Calculated properties

cubic caesium silver bismuth bromide, P = 1 GPa by HSE06@PBE → calculated lowest direct bandgap 3.247 eV [experiment: Cs2AgBiBr6 (Fm-3m): smallest direct gap = 2.5 eV (film, optical absorption)]